Zr8O3N4 (R-3m) by r²SCAN => net spin moment 0.00 μB/atom
ordered Mg0.75Cd0.25O (Cm, no. 8) by HSE => net spin moment 0.00 μB/atom
Hg3GeO4 (P1, no. 1) by r²SCAN => net spin moment 0.00 μB/atom
SrY2F8 (C2/m, no. 12) by r²SCAN => net spin moment 0.00 μB/atom
CePdGa6 (P4/mmm, no. 123) by r²SCAN (remark: the magnetic order is undecided) => net spin moment 0.13 μB/atom [lab value: saturation moment per atom = 0.1375 μB (layered tetragonal, single crystal, in a saturating field, 2 K, SQUID magnetization)]
wurtzite lithium chloride by r²SCAN => net spin moment 0.00 μB/atom
V3Co20B6 (Fm-3m, no. 225) by r²SCAN => net spin moment 0.74 μB/atom
La5SbTe4 (I4/mmm, no. 139) by r²SCAN+rVV10 => net spin moment 0.00 μB/atom
Al2CS (I-42d) by optB86b-vdW => net spin moment 0.00 μB/atom
Sb(TeO3)Cl (Pnma, no. 62) by r²SCAN+rVV10 => net spin moment 0.00 μB/atom
NaTlO (P63mc, no. 186) by r²SCAN => net spin moment 0.00 μB/atom
TlCuZrS3 (Cmcm, no. 63) by r²SCAN => net spin moment 0.00 μB/atom
ZrRh6Zn (P4/mmm, no. 123) by r²SCAN => net spin moment 0.00 μB/atom
ReAlGe (P4/nmm) by r²SCAN+rVV10 => net spin moment 0.00 μB/atom
RbUO3 (Pm-3m) by r²SCAN+rVV10 => net spin moment 0.00 μB/atom
Sc4TaRu5 (R-3m) by r²SCAN => net spin moment 0.00 μB/atom
LaY2Co (Pnma) by r²SCAN => net spin moment 0.05 μB/atom
dibarium nitride (R-3m, no. 166) by vdW-DF-cx => net spin moment 0.00 μB/atom
monoclinic barium bismuthate (C2/m, no. 12) by r²SCAN+rVV10 => net spin moment 0.00 μB/atom
Li2Cu3 (P-1, no. 2) by r²SCAN => net spin moment 0.00 μB/atom
CaGdPd2As2 (Pmn21, no. 31) by r²SCAN (remark: the magnetic order is undecided) => net spin moment 0.00 μB/atom
Pd3AgBi (Cm, no. 8) by r²SCAN+rVV10 => net spin moment 0.00 μB/atom
Na3Mn2SbO6 (C2/m, no. 12) by r²SCAN+U => net spin moment 0.00 μB/atom
FeCrTeO6 (P-421m, no. 113) by r²SCAN => net spin moment 0.00 μB/atom
olivine-type CaMgGeO4 by r²SCAN+rVV10 => net spin moment 0.00 μB/atom
Mg3Zn2Ga3 (Cmcm) by r²SCAN => net spin moment 0.00 μB/atom
gamma-sulfur trioxide trimer by r²SCAN+rVV10 => net spin moment 0.00 μB/atom
fluorite hafnium oxide by r²SCAN => net spin moment 0.00 μB/atom
MnCrF5 (C2/c, no. 15) by HSE => net spin moment 0.00 μB/atom
KSn4S8 (C2/m, no. 12) by r²SCAN+rVV10 => net spin moment 0.00 μB/atom
yttrium iridate (Fd-3m, no. 227) by r²SCAN (remark: the magnetic order is undecided) => net spin moment 0.18 μB/atom
WTeSe (P-3m1, no. 164) by r²SCAN+rVV10 => net spin moment 0.00 μB/atom